DFT results

Al1 Co4 Ta1 (F-43m) was studied in PET-OMat-S (machine-learned potential) (remark: without LO-TO splitting), where its highest Γ-point phonon frequency equals 389 cm⁻¹.
In1 Nb1 O4 (C2/m) (in the GaNbO₄ lattice) was studied in r2SCAN meta-GGA (remark: without LO-TO splitting), where its highest Γ-point phonon frequency equals 1025 cm⁻¹. In experiments on unstrained In1 Nb1 O4 (P2/c), the highest zone-centre phonon is 817 cm⁻¹ (powder, Raman spectroscopy).
c-BN (under +2.25% shear between [110] and [001]) was studied in r2SCAN meta-GGA (remark: without LO-TO splitting), where its highest Γ-point phonon frequency equals 1073 cm⁻¹. Experimentally, unstrained BN (zinc blende (cubic), F-43m) has a highest zone-centre phonon of 1056 cm⁻¹ (Raman scattering).
Cl2 F2 V1 (P2/c) (under 1.5 GPa) was studied in rVV10 (remark: without LO-TO splitting), where its highest Γ-point phonon frequency equals 588 cm⁻¹.
Si8 Ta1 W3 (P4/mmm) was studied in PET-OMAD-S (machine-learned potential) (remark: without LO-TO splitting), where its highest Γ-point phonon frequency equals 423 cm⁻¹.
Within PET-OMAD-S (machine-learned potential), Hf2 Rh3 Sc1 (P4/mmm) (remark: doubtful: it relaxed to a cell whose proportions differ from the given one's by over 8%; without LO-TO splitting) is found to have a highest Γ-point phonon frequency of 246 cm⁻¹.
Within rVV10, Mo3 Se2 Sn1 Te6 (P3m1) (remark: without LO-TO splitting) is found to have a highest Γ-point phonon frequency of 285 cm⁻¹.
Zr5W (C2/m) was studied in MACE-MPA-0 (machine-learned potential) (remark: without LO-TO splitting), where its highest Γ-point phonon frequency equals 145 cm⁻¹.